Simulation summary

When magnesium cyanamide [R$\bar{3}$m] (-1% (11$\bar{2}$0) biaxial strain) is calculated with PET-MAD-S 1.6 (machine-learned potential), the V/N is 10.7 Å³/atom.

When Ca$_{2}$ZnO$_{3}$ [Pnma] is calculated with r2SCAN+D3(BJ)-ATM, the V/N is 12.4 Å³/atom.

We ran r²SCAN on Ag2CdSnSe4 [I-42m] (+3% biaxial strain in the (110) plane) and found that its V/N is 28.9 Å³/atom.

When Ti$_{6}$InSn [Pm$\bar{3}$] is calculated with N12, the V/N is 17.4 Å³/atom.

We ran PET-OMAD-S (machine-learned potential) on NaAgS [F$\bar{4}$3m] and found that its V/N is 19.9 Å³/atom.

We ran DFT-LDA on RbNa2H3 [Immm] and found that its V/N is 16.9 Å³/atom.

We ran GGA-PBEsol on RbCrF$_{6}$ [R$\bar{3}$] and found that its V/N is 15.5 Å³/atom.

We ran SevenNet-l3i5 (machine-learned potential) on MnIr$_{2}$ [Cmmm] (+1.2% [010] uniaxial strain) and found that its V/N is 13.5 Å³/atom.

When MnFeIr6Al4 [C2/m] is calculated with HSE, the V/N is 13.5 Å³/atom.

When BaSrZnGa [R3m] is calculated with DFT-LDA, the V/N is 32.6 Å³/atom.

We ran LDA+U on BaFeO$_{3}$ [Pm$\bar{3}$m] (-0.75% (001) biaxial strain) and found that its V/N is 11.6 Å³/atom. Measurements on unstrained BaFeO3 (R3m) find a volume of 13.08 Å³/atom (293 K, diffraction).

When CaGe3S4 [Pm] (+2.4% biaxial strain in the (010) plane) is calculated with r2SCAN+rVV10 (remark: doubtful: this method may have relaxed the cell to another structure than the given one), the V/N is 21.4 Å³/atom.

When K$_{3}$AgTe [P6$_{3}$/m] is calculated with SOGGA, the V/N is 38.3 Å³/atom.

We ran optPBE-vdW on W$_{3}$Te$_{4}$S$_{2}$ [P1] and found that its V/N is 24.8 Å³/atom.

When stannite CZGS [I$\bar{4}$2m] (-1% (001) biaxial strain) is calculated with GGA-PBEsol, the V/N is 18.0 Å³/atom.

When Ga$_{2}$BiSbSe$_{4}$Te$_{2}$ [Cm] is calculated with r2SCAN+D3(BJ), the V/N is 27.0 Å³/atom.